Simulation summary

HSE06@PBE gives the GaN (101̄0) surface (8.3 Å thick) an ionisation energy of 6.54 eV. Experimentally, GaN (P63mc) has an ionisation energy of 7.5 eV (p-type; sum of electron affinity and band gap).
PBE gives Sn5Si2Ge [I-42m] a DOS within ~0.4 eV of E_F of 0.051 states/eV per atom.
PBE gives GaInNSb [P3m1] a volume of 23.0 Å^3/atom.
LDA gives Hf₃S₅Te [R3] a calculated bandgap of 0.46 eV.
r2SCAN predicts that MnP-type IrSi [Pnma] has a DOS within ~0.2 eV of E_F of 0.370 states/eV per atom.
PET-MAD-S 1.6+D3(BJ) (machine-learned potential) predicts that Sb2Te3 [R-3m] has a volume of 32.9 Å^3/atom. In the lab, it shows a volume of 31.24 Å³/atom (diffraction).
r2SCAN predicts that the CsCl-type PdLi (110) surface (10.4 Å thick) has a work function Φ of 3.91 eV.
MACE-MPA-0+D3(BJ) (machine-learned potential) gives BiGaO3 [R32] a VRH shear modulus G of 40.87 GPa, a Hill Young's modulus E_H of 112.3 GPa, an elastic stiffness coefficient c11 of 243.4 GPa, an elastic stiffness coefficient c12 of 137.8 GPa, an elastic stiffness coefficient c13 of 112.2 GPa and an elastic stiffness coefficient c33 of 164.9 GPa.
PET-OMat-S (machine-learned potential) gives the Nb₂CP MAX phase (112̄0) surface (6.5 Å thick) a γ_surf of 2.16 J/m².
SevenNet-l3i5 (machine-learned potential) predicts that Si3Ge2Sn [P3m1] has a VRH shear modulus G of 32.93 GPa, a Hill Young's modulus E_H of 84.82 GPa, an elastic stiffness coefficient c11 of 114.8 GPa, an elastic stiffness coefficient c12 of 47.86 GPa, an elastic stiffness coefficient c13 of 40.44 GPa and an elastic stiffness coefficient c33 of 112.6 GPa.
PBEsol gives a neutral Si-site vacancy (VSi) (next to 2 Co and 2 Ni) in NiCo₃Si₈ [Cmmm] (24-site supercell, all Δμ = 0 relative to the elemental phases) a defect formation enthalpy ΔH_f of 2.69 eV.
PBE gives the (110) surface of PbSn4Se5 [I4/mmm] (6.0 Å film) an electron affinity of 3.33 eV.
HSE06@PBE gives the (001) surface of Li4PH [I41/a] (6.0 Å film) a calculated bandgap of 2.29 eV.
HSE06 gives a (110) slab of AlP (t ≈ 8 Å, outermost P atoms replaced with As) a calculated lowest direct bandgap of 2.361 eV.
PET-MAD-S 1.6 (machine-learned potential) gives the (001) surface of Cu3Al [Pmmn] (9.1 Å film) a γ_surf of 1.67 J/m².
PBEsol gives the (11-20) surface of TiAl [P-6m2] (5.7 Å film) a γ_surf of 1.65 J/m².
PBEsol predicts that Hf₂ZnCaO₄F₄ [Cm] has a mean Ca–neighbor distance (8 nearest neighbors) of 2.401 angstrom and a mean Zn–neighbor distance (8 nearest neighbors) of 2.360 angstrom.
PBEsol gives Zn₂Cd₄Te₃S₃ [C2] a volume of 27.0 Å^3/atom.
PBEsol gives a Sc substitutional on Lu (ScLu) in CsCl-type IrLu (doped with 12.5% scandium) (remark: doubtful) a DOS within ~0.4 eV of E_F of 0.420 states/eV per atom.
PBE gives a neutral C interstitial in HfMoN2 [P-6m2] (36-atom cell) a DOS within ~0.4 eV of E_F of 0.296 states/eV per atom.
r2SCAN gives a two-dimensional crystal of In₆Te₃Se₂S a ΔE_f of -0.55 eV/atom.
PBE+D3(BJ) gives a neutral Te-site vacancy (VTe) (site 2 of 2) in MoWS₃Te [P3m1] (supercell of 36 atoms) a calculated HOMO-LUMO energy gap ΔE_HL of 0.000 eV.
PBEsol predicts that NbYO₄ [P2₁] has an orientationally averaged effective hole mass (harmonic average) of 1.753 mₑ, a VRH shear modulus G of 78.93 GPa, a Hill Young's modulus E_H of 200.9 GPa, a ν_H of 0.273 and a longitudinal sound speed in the polycrystalline material of 6.613 km/s.
r2SCAN gives a neutral Co-site vacancy (VCo) (next to 4 Co, 4 Cu and 4 Fe) in Cu₃Co₃Fe₂ [P4mm] (supercell of 32 atoms) a DOS within ~0.4 eV of E_F of 0.603 states/eV per atom, a spin polarization near the Fermi level of -56.53 %, a cell spin magnetic moment of 42.59 μB and a maximum spin magnetic moment on a single atom of 2.977 μB.